Eu2Rh5B4 (Fmmm): theory against experiment

### Volume
| source | value | notes |
|---|---|---|
| measured | 13.91 Å³/atom | diffraction |
| PBE+U | 14.32 Å³/atom | calculated |
| r2SCAN | 13.94 Å³/atom | calculated |